{"formula": "CaZn7O8", "sg": "P3m1", "xc": "r²SCAN", "mean linear thermal expansion coefficient at room temperature within the full quasi-harmonic approximation (r2SCAN) [ppm/°C]": 4.4, "fraction of the positive contribution to thermal expansion canceled by modes with negative Grüneisen parameters at room temperature (r2SCAN) [%]": 31, "r2SCAN linear CTE along the least expanding axis at room temperature [ppm/°C]": 3.7}
{"formula": "alpha-O8V2Zn3", "xc": "r²SCAN", "mean linear thermal expansion coefficient at room temperature within the full quasi-harmonic approximation (r2SCAN) [ppm/°C]": 11.2, "fraction of the positive contribution to thermal expansion canceled by modes with negative Grüneisen parameters at room temperature (r2SCAN) [%]": 0.0, "mean linear CTE mismatch with 17 × 10⁻⁶/K at room temperature (r2SCAN) [ppm/°C]": 6.5, "expt.": "linear thermal expansion coefficient = 18.1 10⁻⁶/K (298 to 873 K, mean coefficient)"}